Simulation summary

formula, space group, system, measured, method, remark, result
CdZnSSe, P3m1, "-2.4% uniaxial strain along [0001], other dimensions held", -, DFT-PBEsol, -, "E(ε) − E(0) 5.615 meV per atom; uniaxial stress (+ tensile, − compressive) -2.958 GPa"
rutile GeO2, -, +2.4% (001) biaxial strain, "unstrained GeO2 (P42/mnm): electronic permittivity 4.1 (in the basal plane); unstrained GeO2 (crystalline, 6-coordinated Ge, P42/mnm): refractive index 2.016 (at 589 nm, mean over crystal directions if anisotropic)", DFT-PBEsol, -, lowest ω_opt(Γ) (< 0 if imaginary) 158.9 cm^-1; one-third of the trace of the high-frequency dielectric tensor 4.497; direction-averaged n(0) 2.121
AlInScN3, Imm2, uniaxial [001] strain of -1%, -, SevenNet-l3i5 (machine-learned potential), -, volume per atom 11.0 A^3/atom
MoGeSi, Cmcm, "+2% biaxial strain parallel to (010), zero out-of-plane strain", -, DFT-PBE, doubtful, N(E) within ~0.2 eV of EF 0.140 states/eV per atom